DFT results

Formula; Space group; System; Functional; Remark; Result; measured
tetragonal FeNi3; I4/mmm, No. 139; under biaxial strain of -1.2% in the (001) plane; EAM (force field); -; "energy difference ΔE with respect to the unstrained lattice 4.297 meV atom⁻¹; mean biaxial stress (tension positive) -5.754 GPa"; -
Pb2SSe; P4/mmm; at 2 GPa; DFT (PBE); -; calculated Eg 0.2 eV; PbS0.5Se0.5 (alloy, Fm-3m) at ambient pressure: band gap 0.33 eV (300 K)
orthorhombic GaLi2; Cmcm, No. 63; under biaxial strain of +1% in the (010) plane; DFT (PBEsol); -; calculated Eg 0.0 eV; -
MgMnO3; R-3; -; DFT (PBE); -; net magnetic moment μ 0.0 μ_B/atom; -
monoclinic Zn2SiMoO7; Cm, No. 8; -; hybrid DFT (HSE06); -; calculated min. direct gap 3.784 eV; -
orthorhombic Cu3Ir; Cmmm, No. 65; with the lattice vectors of CoCu3; DFT (PBEsol); -; "density of states within about 0.2 eV of the Fermi energy 0.624 states/eV per atom; average Fermi velocity 4.124 10⁵ m/s"; -
monoclinic ordered Sc0.5Ga0.5N; C2/m, No. 12; -; GLLB-SC; -; CBM effective mass 0.22 m₀; -
TlI (thallium monoiodide); -; free-standing 2D crystal, biaxial in-plane strain ε = +1.5%; r2SCAN+rVV10; -; calculated min. direct gap 3.189 eV; -
Pt3Zn3AlSn; Amm2; at 6 GPa; DFT (PBE); -; "a-axis length 4.172 Å; lattice parameter b 7.210 Å; lattice parameter c 8.156 Å; mass per unit volume 12.55 g cm⁻³; ⟨dNN⟩ 2.598 Å; shortest bond length from Pt to its first coordination sphere 2.526 Å"; -
monoclinic SnGe2Se3; C2/m, No. 12; ε_biax = +2.25% in the (010) plane, all other strains zero; MACE-MPA-0 (machine-learned potential); -; "energy difference ΔE with respect to the unstrained lattice 8.927 meV atom⁻¹; mean biaxial stress (tension positive) 2.266 GPa"; -
tetragonal CoKNaF4; I4mm, No. 107; with the lattice vectors of NaKMnF4; DFT (PBEsol); doubtful; calculated Eg 0.0 eV; -
rhombohedral NiAl; R-3m, No. 166; with the lattice vectors of AlCu; DFT (PBEsol); -; "⟨dNN⟩ 2.581 Å; average distance from the Ni site to its 12 nearest neighbors 2.666 Å"; -
monoclinic LuLaTl2S4; C2/m, No. 12; -; HSE06@PBE; -; calculated Eg 2.4 eV; -
SiGe; Pm; -1% biaxial strain in the (001) plane; DFT (PBE); -; "longest center-to-vertex distance in the Si coordination polyhedron 2.465 Å; out-of-plane strain normal to (001) 0.335 %"; -
rock-salt TiC; Fm-3m; +2% uniaxial strain along [001], other dimensions held; DFT (PBEsol); -; lowest zone-center optical phonon frequency (negative if imaginary) 490.1 1/cm; -
Si2GeSn; P-4m2; -; GFN1-xTB (tight binding); without LO-TO splitting; top zone-centre optical mode 351 1/cm; -
cubic CsPbBr3 (caesium lead bromide); Pm-3m, No. 221; with the lattice vectors of CsHgBr3; DFT (r2SCAN); -; CBM effective mass 0.15 m₀; -
alpha-ditin pyrophosphate; -; ε_biax = -1.5% in the (001) plane, all other strains zero; HSE06@PBE; -; calculated min. direct gap 4.197 eV; -
B1 calcium monoselenide; -; -; DFT (PBE); -; volume 26 Å3/atom; -
NbW2Mo3S6Se6; P-62m; +3% uniaxial strain along [0001]; GFN1-xTB (tight binding); -; "density of states within about 0.4 eV of the Fermi energy 0.295 states/eV per atom; energy difference ΔE with respect to the unstrained lattice 3.393 meV atom⁻¹; σ (uniaxial, tension positive) 1.872 GPa"; -
ilmenite sodium metaantimonate; -; under biaxial strain of +1% in the (0001) plane; DFT (PBEsol); -; CBM effective mass 0.38 m₀; -
WSeTe; -; sheet, +2.4% biaxial strain in its plane; DFT (r2SCAN); -; "energy difference ΔE with respect to the unstrained lattice 14.74 meV atom⁻¹; mean in-plane 2D stress (positive = tensile) 2.890 N/m"; -
monoclinic V2TiZrN4; P2/m, No. 10; -; SCAN; doubtful; calculated Eg 0.0 eV; -
rhombohedral TiZnBr6; R-3, No. 148; -; PET-MAD-S 1.6 (machine-learned potential); -; incompressibility 28 GPa; -
tetragonal AlZn2CuS4; I-42m, No. 121; -; PET-MAD-S 1.6 (machine-learned potential); -; E_f -1.0 eV atom⁻¹; -
CsCeO2; P4/mmm; +1% uniaxial strain along [001]; PET-OMat-S (machine-learned potential); -; "energy difference ΔE with respect to the unstrained lattice 0.358 meV atom⁻¹; σ (uniaxial, tension positive) 0.362 GPa"; -
K2NiF4-type distrontium stannate; I4/mmm, No. 139; under biaxial strain of +0.8% in the (110) plane; mBJ; -; CBM effective mass 0.45 m₀; -
ordered WSe1.5S0.5; -; free-standing 2D crystal; HSE06@PBE; doubtful; ionisation energy 5.3 eV; -
orthorhombic Sn2HfSiO8; Pmmm, No. 47; under biaxial strain of -1% in the (001) plane; DFT (r2SCAN); -; volume 11 Å3/atom; -
hexagonal InCu2Ag3; P-6m2, No. 187; ε_biax = +3% in the (0001) plane, all other strains zero; DFT (PBE); doubtful; "density of states within about 0.2 eV of the Fermi energy 0.282 states/eV per atom; energy difference ΔE with respect to the unstrained lattice 16.11 meV atom⁻¹"; -
monoclinic ordered HfSe1.75Te0.25; Cm, No. 8; -; LAK; doubtful: it includes the strain energy of another functional's geometry; E_f -1.4 eV atom⁻¹; -
trigonal Ge11Sn; P3m1, No. 156; -; DFT (r2SCAN); -; volume 24 Å3/atom; -